Q: What does MS1 give for V3Ti [No. 63]?
A: The density of states within about 0.2 eV of the Fermi energy is 1.559 states/eV per atom.

Task: estimate the DFT (PBEsol) result for IrNbTi2 [No. 131].
Answer: wavenumber of the lowest-lying optical phonon at the Brillouin zone centre (negative if imaginary) 118.3 1/cm, phonon-limited basal-plane resistivity at 300 K 49.99 uOhm cm, c-axis electron-phonon resistivity at 300 K 58.57 uOhm cm, electron-phonon coupling parameter 0.730 and mean free path le of conduction electrons at 300 K 2.226 nm

Task: estimate the PET-OMAD-S (machine-learned potential) result for AlGa2N3 [No. 119] (+0.8% uniaxial strain along [110]).
Answer: mean κ_lat (T = 300 K) 100.1 W/mK, in-plane (⊥ c) lattice thermal conductivity at 300 K 112.5 W/mK and lattice thermal conductivity (κxx + κyy + κzz)/3 at 300 K with one isotope per element 108.3 W/mK

Task: estimate the DFT-LDA result for Ga2AlSbAs2 [Cm].
Answer: volume per atom 24.1 Å^3/atom

Q: What does DFT (r2SCAN) give for SnIn2Cu2Sb [No. 115]?
A: The electrical resistivity at 300 K is 11.3 uOhm cm.

Q: What does N12 give for PtPdSr2H8 [No. 12] (remark: doubtful: it includes the strain energy of another functional's geometry)?
A: The energy relative to the composition-weighted average of SrPtH4 and SrPdH4 in their Immm forms is 0.124 meV atom⁻¹.

Task: estimate the HISS result for ZnAu2Ni [No. 225].
Answer: wavenumber of the lowest-lying optical phonon at the Brillouin zone centre (negative if imaginary) 100.6 1/cm

Q: What does DFT (r2SCAN) give for Y2Ir2In [Immm] (+1.5% biaxial strain in the (100) plane)?
A: The calculated energy gap is 0.00 eV.

Task: estimate the hybrid DFT (HSE06) result for Ni2RuMo [No. 12].
Answer: volume per atom 12.3 Å^3/atom

Q: What does DSH give for W2SrBaO8 [No. 119]?
A: The calculated energy gap is 8.39 eV.

Task: estimate the GW (G₀W₀@PBEsol) result for gamma-InSe [R3m].
Answer: calculated energy gap 1.05 eV
Experimentally, it has a band gap of 1.22 eV (modulated reflectance at room temperature).

Q: What does TPSS give for MgSrNH [No. 160]?
A: The formation energy from the elements is -0.53 eV atom⁻¹.